DFT results

- Y3PBi2 (space group P-3m1), (10-10) surface, 7.3 Å film: r²SCAN mean density of states in a window of roughly ±0.2 eV centred on E$_F$ 0.699 states/eV per atom
- orthorhombic Al$_2$BP$_3$(100) surface (space group Imm2, orthorhombic), 3.6 Å thick film: r²SCAN+D3(BJ) γ$_{surf}$ 0.91 J m⁻²
- monoclinic Ni$_7$Al$_3$ (space group C2/m, monoclinic): HSE06 calculated E$_g$ 0.00 eV
- FeRh6Pt (space group P4/mmm), Au substituting for Fe, 1 in 4: MS-PBEl (remark: doubtful: it includes the strain energy of another functional's geometry) substitution energy 0.90 eV
- Sr4Ca3, (110) film, about 10 Å thick ({110} on the underlying cubic axes), with Ba for the outermost Ca: vdW-DF-cx mean density of states in a window of roughly ±0.2 eV centred on E$_F$ 0.975 states/eV per atom
- trigonal ScCo$_2$ZnGe$_2$(11$\bar{2}$0) surface (space group P$\bar{3}$m1, trigonal), 7.9 Å thick film: MACE-MPA-0 (machine-learned potential) γ$_{surf}$ 1.46 J m⁻²
- cubic IrNiSi (space group F$\bar{4}$3m, cubic), Zn-on-Si substitution, 1/8 substitution: r²SCAN (remark: doubtful) substitution energy 2.77 eV
- monoclinic Zr$_2$CoS$_4$(010) surface (space group Cm, monoclinic), 3.6 Å thick film: MACE-MPA-0 (machine-learned potential) γ$_{surf}$ 0.67 J m⁻²
- B6N3P2As (space group P3m1), neutral As vacancy, 48-atom cell: v2-sregTM mean density of states in a window of roughly ±0.4 eV centred on E$_F$ 0.081 states/eV per atom
- monoclinic ZrTiGe$_4$O$_{12}$ (space group C2, monoclinic), neutral native Ti interstitial, supercell size: 36 atoms: r²SCAN0 calculated largest gap near E$_F$ 4.128 eV, calculated HOMO-LUMO gap 4.128 eV, total magnetic moment per cell 0.000 μB, largest on-site spin moment 0.738 μB
- Pd$_7$Cu$_5$, (100)-cut slab, film thickness ca. 7 Å, Miller–Bravais indices {10-10} in the underlying hexagonal lattice: r²SCAN calculated E$_g$ 0.00 eV
- trigonal HfTa$_3$C$_2$As$_2$ (space group P3m1, trigonal): PBEsol lowest zone-centre optic mode frequency (negative when imaginary) 85.55 1/cm
- tetragonal Cu$_2$CdSiSe$_4$ (space group I$\bar{4}$2m, tetragonal), S-on-Se substitution, 1/16 substitution: HSE06 calculated largest gap near E$_F$ 1.568 eV, calculated HOMO-LUMO gap 1.568 eV
- HfCuGe2 (space group P4/nmm): r²SCAN atomic volume 16.1 Å^3/atom
- W, Ce on a lattice site, 1/32 substitution: PBEsol substitution energy 2.47 eV
- orthorhombic MgPt$_4$Ni$_3$Pd (space group Fmm2, orthorhombic): PBEsol atomic volume 13.5 Å^3/atom
- tetragonal LaCoGe (space group P4/nmm, tetragonal): PBEsol lattice constant a 4.124 Å, unit cell dimension c 7.000 Å [lab value: a = 4.194, c = 7.028 Å (diffraction)]
- orthorhombic AgCu$_7$ (space group Cmmm, orthorhombic): r²SCAN+SOC mean density of states in a window of roughly ±0.4 eV centred on E$_F$ 0.281 states/eV per atom
- tetragonal Na$_2$TlPO$_4$(100) surface (space group I$\bar{4}$2m, tetragonal), 8.4 Å thick film: HISS+SOC CBM depth below vacuum 3.43 eV
- Ba4SrGaAl5 (space group P-6m2), neutral Al vacancy (3-fold site), 33-atom cell: PBEsol mean density of states in a window of roughly ±0.4 eV centred on E$_F$ 0.695 states/eV per atom
- hexagonal Rh$_3$Pt(0001) surface (space group P6$_3$/mmc, hexagonal), 4.4 Å thick film: LDA (remark: doubtful: it includes the strain energy of another functional's geometry) γ$_{surf}$ 2.31 J m⁻²
- tetragonal Ir$_2$Ni$_3$Cu$_3$Al$_8$ (space group P4mm, tetragonal), neutral vacant Cu site (next to 8 Al, 5 Cu and 1 Ni), 32-atom supercell, referenced to the pure elements: HSE06 (remark: doubtful: it includes the strain energy of another functional's geometry) energy of formation 0.63 eV
- hexagonal Ni$_3$Sn (space group P6$_3$/mmc, hexagonal): PET-OMat-S (machine-learned potential) ΔH$_f$ -0.18 eV per atom [lab value: formation enthalpy = -93.8 kJ/mol]
- tetragonal Mg$_2$LaPd$_2$(100) surface (space group I4/mmm, tetragonal), 6.2 Å thick film: optB88-vdW workfunction 3.69 eV